AuSO4 (Pbca): theory against experiment

Volume
- calculated, r2SCAN+rVV10: 14.41 Å³/atom
- calculated, HSE06+D3: 14.61 Å³/atom
- measured: 14.71 Å³/atom (diffraction)